DFT-LDA gives Au<sub>2</sub>CuSn (Fm-3m, cubic) (remark: without LO-TO splitting) a maximum zone-center phonon frequency (no LO-TO splitting) of 133 cm^-1.

PET-MAD-S 1.6 (machine-learned potential) predicts that K<sub>2</sub>NaZnF<sub>6</sub> (I4/m, tetragonal) (remark: doubtful; without LO-TO splitting) has a maximum zone-center phonon frequency (no LO-TO splitting) of 503 cm^-1.

DFT (PBEsol) predicts that ZrTa2Fe3 (P4/mmm) (remark: without LO-TO splitting) has a maximum zone-center phonon frequency (no LO-TO splitting) of 227 cm^-1.

PET-OMat-S (machine-learned potential) predicts that Mo<sub>7</sub>Co (Im-3m, cubic) (remark: without LO-TO splitting) has a maximum zone-center phonon frequency (no LO-TO splitting) of 265 cm^-1.

PET-OMat-S (machine-learned potential) gives Y8C2BiP3 (Amm2) (remark: without LO-TO splitting) a maximum zone-center phonon frequency (no LO-TO splitting) of 567 cm^-1.

MACE-MPA-0 (machine-learned potential) predicts that Ni<sub>2</sub>AuCuSn<sub>4</sub> (P-3m1, trigonal) (remark: without LO-TO splitting) has a maximum zone-center phonon frequency (no LO-TO splitting) of 213 cm^-1.

PET-OMat-S (machine-learned potential) gives Mg4Pt2PdAg (R-3m) (remark: without LO-TO splitting) a maximum zone-center phonon frequency (no LO-TO splitting) of 282 cm^-1.

rev-vdW-DF2 predicts that CaPbZn<sub>2</sub>O<sub>2</sub>S<sub>2</sub> (P3m1, trigonal) (remark: without LO-TO splitting) has a maximum zone-center phonon frequency (no LO-TO splitting) of 565 cm^-1.

MACE-MPA-0 (machine-learned potential) predicts that Ag<sub>3</sub>POTe<sub>3</sub> (Cm, monoclinic) (remark: without LO-TO splitting) has a maximum zone-center phonon frequency (no LO-TO splitting) of 930 cm^-1.

MACE-MPA-0 (machine-learned potential) predicts that Au<sub>3</sub>Sn (Pmmn, orthorhombic) (remark: without LO-TO splitting) has a maximum zone-center phonon frequency (no LO-TO splitting) of 118 cm^-1.

SevenNet-l3i5 (machine-learned potential) predicts that Sc<sub>5</sub>RhZn<sub>4</sub> (P4/mmm, tetragonal) (remark: without LO-TO splitting) has a maximum zone-center phonon frequency (no LO-TO splitting) of 248 cm^-1.

SevenNet-0+D3(BJ) (machine-learned potential) predicts that H<sub>4</sub>GeNI<sub>3</sub> (R3, rhombohedral) (remark: doubtful: it relaxed to a cell whose proportions differ from the given one's by over 8%; without LO-TO splitting) has a maximum zone-center phonon frequency (no LO-TO splitting) of 3170 cm^-1.

SevenNet-0 (machine-learned potential) predicts that Y<sub>4</sub>Ta<sub>2</sub>O<sub>11</sub> (P-1, triclinic) (remark: without LO-TO splitting) has a maximum zone-center phonon frequency (no LO-TO splitting) of 774 cm^-1.

PET-MAD-S 1.6 (machine-learned potential) predicts that Ti<sub>15</sub>Cd<sub>6</sub>Bi<sub>2</sub>As (Fmmm, orthorhombic) (remark: without LO-TO splitting) has a maximum zone-center phonon frequency (no LO-TO splitting) of 265 cm^-1.

PET-OMat-S (machine-learned potential) gives FePt<sub>9</sub>Cu<sub>2</sub> (P4/mmm, tetragonal) (remark: without LO-TO splitting) a maximum zone-center phonon frequency (no LO-TO splitting) of 194 cm^-1.

rVV10 gives C<sub>20</sub>H<sub>10</sub>N<sub>4</sub>S<sub>2</sub> (P-1, triclinic) (at p = 1 GPa) (remark: without LO-TO splitting) a maximum zone-center phonon frequency (no LO-TO splitting) of 3153 cm^-1.

HSE12s predicts that MoNi<sub>7</sub> (P-6m2, hexagonal) (remark: without LO-TO splitting) has a maximum zone-center phonon frequency (no LO-TO splitting) of 292 cm^-1.

PET-OMAD-S (machine-learned potential) predicts that ScZrP<sub>2</sub> (P4/mmm, tetragonal) (remark: without LO-TO splitting) has a maximum zone-center phonon frequency (no LO-TO splitting) of 346 cm^-1.

SevenNet-0 (machine-learned potential) gives CrIrCoSn (F-43m, cubic) (remark: without LO-TO splitting) a maximum zone-center phonon frequency (no LO-TO splitting) of 165 cm^-1.

SevenNet-0 (machine-learned potential) predicts that cadmium aluminate (R3m, rhombohedral) (remark: without LO-TO splitting) has a maximum zone-center phonon frequency (no LO-TO splitting) of 785 cm^-1.

PET-OMat-S (machine-learned potential) gives Lu<sub>6</sub>P<sub>3</sub>As<sub>2</sub>Bi (C2/m, monoclinic) (remark: without LO-TO splitting) a maximum zone-center phonon frequency (no LO-TO splitting) of 290 cm^-1.

DFT (PBEsol) gives CaZn2Bi2 (P-3m1) (remark: without LO-TO splitting) a maximum zone-center phonon frequency (no LO-TO splitting) of 171 cm^-1.

PET-OMat-S (machine-learned potential) predicts that In<sub>2</sub>GaSb<sub>3</sub> (C2/m, monoclinic) (remark: without LO-TO splitting) has a maximum zone-center phonon frequency (no LO-TO splitting) of 139 cm^-1.

PET-OMat-S (machine-learned potential) predicts that CsTlLi<sub>2</sub>Br<sub>4</sub> (I-42m, tetragonal) (remark: without LO-TO splitting) has a maximum zone-center phonon frequency (no LO-TO splitting) of 237 cm^-1.

PET-OMat-S (machine-learned potential) predicts that Pb<sub>2</sub>Ge<sub>2</sub>SSe<sub>3</sub> (Cmmm, orthorhombic) (remark: without LO-TO splitting) has a maximum zone-center phonon frequency (no LO-TO splitting) of 210 cm^-1.

PET-MAD-S 1.6+D3(BJ) (machine-learned potential) gives C<sub>3</sub>H<sub>5</sub>N<sub>3</sub>O<sub>4</sub> (Cc, monoclinic) (at p = 3 GPa) (remark: without LO-TO splitting) a maximum zone-center phonon frequency (no LO-TO splitting) of 3362 cm^-1. In the lab, C3H5N3O4 (Cc) at ambient pressure shows a highest zone-centre phonon of 3142 cm⁻¹ (infrared).

r2SCAN+D3(BJ) predicts that C<sub>10</sub>H<sub>8</sub>Br<sub>2</sub>Fe (P2<sub>1</sub>, monoclinic) (at p = 2 GPa) (remark: without LO-TO splitting) has a maximum zone-center phonon frequency (no LO-TO splitting) of 3272 cm^-1. In the lab, C10H8Br2Fe (P21) at ambient pressure shows a highest zone-centre phonon of 3110 cm⁻¹ (powder, 295 K, FTIR in KBr pellet).

B3LYP gives willemite-type zinc germanate (uniaxially strained by -3% along [0001]) (remark: without LO-TO splitting) a maximum zone-center phonon frequency (no LO-TO splitting) of 798 cm^-1. As measured, unstrained Zn2GeO4 (R-3) has a highest zone-centre phonon of 802 cm⁻¹ (micro-Raman).

r2SCAN meta-GGA predicts that HfPo (P6<sub>3</sub>/mmc, hexagonal) (remark: without LO-TO splitting) has a maximum zone-center phonon frequency (no LO-TO splitting) of 136 cm^-1.

MACE-MPA-0 (machine-learned potential) predicts that Lu<sub>4</sub>AuCu<sub>2</sub>Ga (R-3m, rhombohedral) (remark: without LO-TO splitting) has a maximum zone-center phonon frequency (no LO-TO splitting) of 125 cm^-1.

PET-MAD-S 1.6 (machine-learned potential) gives MgAgCd<sub>2</sub>Te<sub>4</sub> (Ama2, orthorhombic) (remark: without LO-TO splitting) a maximum zone-center phonon frequency (no LO-TO splitting) of 245 cm^-1.

rev-vdW-DF2 gives AgAuBr4 (C2/m) (remark: without LO-TO splitting) a maximum zone-center phonon frequency (no LO-TO splitting) of 224 cm^-1.